KMnH2Cl8 [No. 2] by r2SCAN+U+rVV10 -> atomic volume 24.3 Å3/atom
pyrochlore Cd2Re2O7 by PBE+D3 -> atomic volume 12.4 Å3/atom; vs expt.: volume = 12.13 Å³/atom (diffraction)
SrV6O11 [No. 11] by r2SCAN+U -> atomic volume 10.6 Å3/atom; vs expt.: SrV6O11 (P63/mmc): volume = 10.70 Å³/atom (diffraction)
Ba4PS2 [No. 63] by r2SCAN+rVV10 -> atomic volume 35.7 Å3/atom
Ba2Zn [Cmc21] by r2SCAN meta-GGA -> atomic volume 45.6 Å3/atom
VCrFeGa [No. 216] by r2SCAN meta-GGA -> atomic volume 13.1 Å3/atom
CuNb2Se4S2 [No. 12] by r2SCAN+rVV10 -> atomic volume 21.0 Å3/atom
Ca6N3Se [P21/m] by r2SCAN meta-GGA -> atomic volume 20.2 Å3/atom
MnRuP [No. 6] by r2SCAN meta-GGA -> atomic volume 12.9 Å3/atom
La6RhBr10 [No. 2] by r2SCAN+rVV10 -> atomic volume 35.2 Å3/atom
Ca5Sb2As [Pnma] by r2SCAN+rVV10 -> atomic volume 29.0 Å3/atom
Rb2LiNpCl6 [No. 12] by r2SCAN+rVV10 -> atomic volume 28.2 Å3/atom
B1 YSb by revTPSS -> atomic volume 29.3 Å3/atom; vs expt.: volume = 29.28 Å³/atom (diffraction)
Ni(CO3)(O2) [No. 1] by r2SCAN+U+rVV10 -> atomic volume 11.2 Å3/atom
Sb2O5 [No. 15] by revTPSS -> atomic volume 11.7 Å3/atom; vs expt.: volume = 11.37 Å³/atom (diffraction)
BaCo0.75Mg0.25F4 [No. 9], random solid solution by r2SCAN+U -> atomic volume 14.8 Å3/atom
Na2Ca3BiO6 [No. 12] by r2SCAN meta-GGA -> atomic volume 13.6 Å3/atom
Fr2YbAgF6 [No. 225] by r2SCAN meta-GGA -> atomic volume 19.7 Å3/atom
NaCu3F8 [No. 12] by r2SCAN meta-GGA -> atomic volume 11.6 Å3/atom
GdNb2O6 [No. 2] by r2SCAN meta-GGA -> atomic volume 13.8 Å3/atom
Ba2ZnGa [No. 160] by r2SCAN+rVV10 -> atomic volume 39.0 Å3/atom
Ba3Sr2Sb3 [No. 193] by r2SCAN+rVV10 -> atomic volume 39.7 Å3/atom
trigonal SbI3 by revTPSS (remark: it relaxed far from the starting structure) -> atomic volume 54.0 Å3/atom; vs expt.: volume = 42.20 Å³/atom (diffraction)
Ba4Pd2In3 [No. 12] by r2SCAN meta-GGA -> atomic volume 34.3 Å3/atom
Cs3Sb2I9 [No. 164] by revTPSS -> atomic volume 47.8 Å3/atom; vs expt.: volume = 45.73 Å³/atom (diffraction)
fcc Ir [No. 225] by PBE0 -> atomic volume 14.0 Å3/atom; vs expt.: volume = 14.15 Å³/atom (diffraction)
half-Heusler ZrCoSb [F-43m] by revTPSS -> atomic volume 18.3 Å3/atom
PuNCl [No. 166] by r2SCAN+rVV10 -> atomic volume 19.8 Å3/atom
MgGa2V3O8 [No. 5] by r2SCAN meta-GGA -> atomic volume 10.3 Å3/atom
hcp Tb by r2SCAN+D3 -> atomic volume 32.0 Å3/atom; vs expt.: volume = 31.97 Å³/atom (diffraction)
ZrCl3 [No. 193] by RPBE -> atomic volume 39.6 Å3/atom; vs expt.: ZrCl3 (C2/m): volume = 40.84 Å³/atom (diffraction)
Y3RhN [Cmcm] by r2SCAN meta-GGA -> atomic volume 20.4 Å3/atom